Computed values

Task: estimate the r2SCAN+rVV10 result for K4(O2)Cl2 (I4/mmm, No. 139).
Answer: mean atomic volume 26.1 Å³/atom

Q: What does r2SCAN+rVV10 give for (NO)(AsF6) (I213, No. 199)?
A: The mean atomic volume is 12.4 Å³/atom.

Q: What does r2SCAN+rVV10 give for K2NaTeSe2Cl (Amm2, No. 38)?
A: The mean atomic volume is 29.9 Å³/atom.

Task: estimate the r²SCAN result for scheelite-type LiScF4.
Answer: mean atomic volume 10.3 Å³/atom

Q: What does r²SCAN give for Sc3CS2 (C2/m, No. 12)?
A: The mean atomic volume is 16.1 Å³/atom.

Q: What does r2SCANh give for 10H-SiC (P3m1, No. 156)?
A: The mean atomic volume is 10.3 Å³/atom.
Experiment gives it a volume of 10.34 Å³/atom (diffraction).

Task: estimate the r2SCAN+U result for LiFeTi2O6 (R3, No. 146).
Answer: mean atomic volume 10.1 Å³/atom

Q: What does r²SCAN give for Ag2BeGeTe4 (I-42m, No. 121)?
A: The mean atomic volume is 28.9 Å³/atom.